Simulation summary

| formula | symmetry | case | theory | remark | result | measured |
|---|---|---|---|---|---|---|
| Ga3AlN4 | Cm | +2% biaxial strain in the (001) plane | DFT (PBE) | - | strain energy per atom 9.386 meV/atom; mean in-plane normal stress in the tension-positive convention 6.486 GPa | - |
| SrCaCu2O4 | P4/mmm | - | AM05 | - | mean atomic volume 12.4 Å³ per atom | - |
| rhombohedral MgCd₃Hg₃Te₇ | R3m | -1% isotropic strain within the (0001) plane | DFT (PBEsol) | - | mean atomic volume 33.9 Å³ per atom | - |
| monoclinic Ta₄NbHfC₄ | C2/m | - | MS2 | - | mean atomic volume 12.9 Å³ per atom | - |
| Li8ZrO6 | R-3 | at 9 GPa | DFT (PBE) | doubtful | electron effective mass 1.88 m_0 | - |
| cubic boron monoarsenide | F-43m | constrained to the BP lattice | DFT (PBEsol) | - | static k value 9.7 | - |
| gamma-titanium monoaluminide | P4/mmm | +2.4% isotropic strain within the (100) plane | DFT-LDA | - | density of states within about 0.2 eV of the Fermi energy 0.889 states/eV per atom; Fermi-surface average of vF 3.790 10⁵ m/s; strain energy per atom 12.57 meV/atom; mean in-plane normal stress in the tension-positive convention 5.241 GPa | - |
| Li2ZrWO6 | R3 | - | DFT (PBEsol) | - | hole effective mass mh* harmonically averaged over directions 2.290 m_0 | - |
| trigonal BaCd₂Sb₂ | P-3m1 | constrained to the BaCd₂As₂ lattice | r2SCAN meta-GGA | - | lowest zone-center optical phonon frequency (negative if imaginary) 50.30 1/cm | - |
| monoclinic Co₃Al₅ | Pm | +2% isotropic strain within the (001) plane | DFT (PBEsol) | - | unit-cell edge length a 4.358 Å; b-axis length 2.819 Å; length of lattice vector c 8.680 Å; density 5.011 g/cm3; mean nearest-neighbour (NN) spacing 2.423 Å; minimum distance from Al to its nearest neighbors 2.356 Å | - |
| BiSbTe2 | P3m1 | - | MACE-MPA-0+D3(BJ) (machine-learned potential) | - | K0 40 GPa | - |
| NbMoN2 | P-6m2 | - | PET-OMAD-S (machine-learned potential) | - | E_f -0.89 eV per atom | - |
| CsRbCd2F6 | Fm-3m | -2% uniaxial strain along [111] | PW91 | doubtful | hole effective mass mh* harmonically averaged over directions 1.008 m_0 | - |
| tetragonal Ca₄PBiO | I4mm | biaxially strained by +1% in the (100) plane, cell otherwise fixed | DFT (PBE) | - | strain energy per atom 1.752 meV/atom; mean in-plane normal stress in the tension-positive convention 1.104 GPa | - |
| 2H-gallium monophosphide | - | +4.5% isotropic strain within the (11-20) plane | DFT (PBEsol) | - | unit-cell edge length a 3.943 Å; length of lattice vector c 6.600 Å; density 3.891 g/cm3; mean nearest-neighbour (NN) spacing 2.382 Å; minimum distance from Ga to its nearest neighbors 2.382 Å; longest center-to-vertex distance in the Ga coordination polyhedron 2.450 Å | GaP (P63mc): a = 3.839, c = 6.34 Å (nanostructure, powder X-ray diffraction); unstrained GaP (F-43m): density 4.13 g/cm³ (theoretical density) |
| monoclinic InScN₂ | Cm | constrained to the InGaN₂ lattice | PET-OMat-S (machine-learned potential) | - | lowest zone-center optical phonon frequency (negative if imaginary) 77.67 1/cm | - |